Compound	Space group	System	experiment	Functional	Remark	Result
gadolinium oxychloride	P4/nmm	-	-	DFT-r2SCAN	-	theoretical minimum direct energy gap 4.44 eV
Pd₆FeTi	P4/mmm	-	-	DFT-r2SCAN	-	modulus of rigidity 81 GPa; tensile modulus 213 GPa
Cd₅TeS₄	R3m	(112̄0) slab	-	r²SCAN+rVV10	-	surface formation energy 0.5 J/m2
HgMgSe₂	I4̄2d	neutral vacant Hg site (Va_Hg), Hg-rich regime	-	DFT-r2SCAN	-	formation energy 2.8 eV
Cu₂HoSi₂	I4/mmm	-	-	DFT-r2SCAN	-	density ρ 7.52 g cm⁻³; energy relative to competing phases -114 meV per atom; electronic DOS g(EF) 0.22 per eV per atom
strontium metavanadate	Pnma	(001) slab	-	HSE06, as a correction to r²SCAN	-	E_vac − EC (HSE06) 3.75 eV; IP_HSE06 8.24 eV
CdGa4Sb4Se	R3m	(11-20) surface	-	the study of adsorption in HSE06+D4 (starting from r²SCAN+rVV10's structures)	at this coverage	energy of adsorption of hydrogen from D4-corrected HSE06 0.80 eV
sanmartinite (zinc tungstate)	-	-	formation enthalpy = -294.6 kcal/mol, or -2.129 eV/atom (sanmartinite, 298 K)	r²SCANh	-	E_f -2.1 eV/atom
Zr2Rh5ZnB2	P4/mbm	-	-	DFT-r2SCAN	-	elongation ratio of the Wulff shape 1; equilibrium morphology flatness 1.05; Wulff area fraction of the main facet family 40 %; Wulff-averaged surface energy 2.26 J/m2; formation energy of a 5 nm nanoparticle -0.599 eV/atom; Wulff shape sphericity Ψ 0.96
ZrNiAs	Pnma	(210) surface, no spin	-	DFT-r2SCAN	-	surface formation energy 1.4 J/m2
InNi₂Ge	P2₁/m	(001) slab, NSP calculation	-	DFT-r2SCAN	-	surface formation energy 1.1 J/m2
ZnAu₃Ba₃	C2/m	-	-	r²SCAN+rVV10	-	volume per atom 30 Å³/atom
iron(II) molybdate	P2/c	-	FeMoO4 (phase not stated): formation enthalpy = -257 kcal/mol (298 K)	r²SCAN+U	-	E_f -1.9 eV/atom
NaBi5Nb4O18	Cm	-	-	r²SCAN+rVV10	-	bulk modulus B0 77 GPa
MgNa₂Br₂Cl₂	Pbam	-	-	r²SCAN+rVV10	-	E_f -1.9 eV/atom
Al₃Cu₂Sr	P6/mmm	-	-	r²SCAN+rVV10	-	E_f -0.3 eV/atom
Bi8In4CrNb3O28	P1	(011) surface	-	DFT-r2SCAN	-	surface formation energy 0.7 J/m2
Pt₅Co₄	I4/mmm	(301) slab	-	DFT-r2SCAN	-	r2SCAN energy change on adsorption of H₂O without dissociation -0.61 eV
InScO₃	R3̄	-	-	DFT-HSE06	-	theoretical minimum direct energy gap 5.09 eV; theoretical electronic band gap Eg with SOC included 4.88 eV
Zn₂SrRb₂O₄	C2/m	-	-	DFT-r2SCAN	-	density ρ 4.68 g cm⁻³; energy relative to competing phases 9 meV per atom; cohesive energy per atom 3.78 eV/atom
Ba3Y2F12	P4/mbm	-	-	DFT-r2SCAN	-	density ρ 5.09 g cm⁻³; energy relative to competing phases 30 meV per atom; cohesive energy per atom 5.80 eV/atom
Cr₇Mg₁₆PN₂₄	Pm	-	-	harmonic phonons (r²SCAN, with PBEsol+U's Born charges)	-	lowest zone-center optical phonon frequency from r2SCAN (imaginary modes shown as negative) 117 cm⁻¹; ω_max(Γ) (r2SCAN, no LO-TO splitting) 947 cm⁻¹; r2SCAN minimum phonon frequency ω_min over cell-doubling modes (< 0 if imaginary) 69 cm⁻¹; largest imaginary phonon frequency (r2SCAN, given as negative, 0 if none) 0 cm⁻¹; maximum phonon wavenumber at the r2SCAN level 959 cm⁻¹; ⟨ωph⟩ (r2SCAN) 436 cm⁻¹
FeLiRb₂F₆	Fm3̄m	(111) slab	-	r²SCAN+U	-	surface formation energy 0.4 J/m2
AlHg₂CuS₄	I4̄	-	-	the study of doping limits (r²SCAN, against HSE06's band edges)	-	n-type doping limit below the CBM 0.109 eV; EF − EV at the p-type doping limit 0.33 eV
TaZrP	Pnma	(101) slab, slab: large	-	DFT-r2SCAN	-	hydrogen adsorption energy calculated with the r²SCAN functional -1.20 eV; *OH adsorption energy ΔE from r2SCAN -2.301 eV; atomic hydrogen adsorption energy minus OH adsorption energy from the r²SCAN meta-GGA 1.10 eV
GeW₂O₈	P2/c	-	-	DFT-HSE06	-	E_f -1.9 eV/atom
L12 AuCu₃	Pm3̄m	-	bulk modulus = 152 GPa	DFT-r2SCAN	-	bulk modulus B0 161 GPa
Sn₂Cd₂SbAs₃	C2	Cu at an interstitial site (Cuᵢ)	-	a hydrogen-like model (on r²SCAN+rVV10's band mass)	a hydrogen-like estimate	donor transition level below the conduction band minimum 0.00 eV; ionisation energy of the defect's deepest level with respect to the closer band edge 0.00 eV
SnCd₂GeP₄	I4̄	-	-	r²SCANh	-	net magnetization 0.0 μB/atom
Pd₂Ge	I4/mmm	(112) slab	-	DFT-r2SCAN	-	surface formation energy 1.1 J/m2
fergusonite lutetium tantalate	C2/c	Lu interstitial (Luᵢ)	-	r²SCAN, against HSE06's band edges	-	donor transition level below the conduction band minimum 1.04 eV; acceptor charge transition level referenced to the VBM 5.12 eV; ionisation energy of the defect's deepest level with respect to the closer band edge 1.74 eV
GaPt₃Sc₄	R3̄m	face: (1 1 0)	-	DFT-r2SCAN	-	surface energy of the most stable (110) termination 1.23 J/m2; work function Φ of the (110) surface (lowest-energy termination) 3.75 eV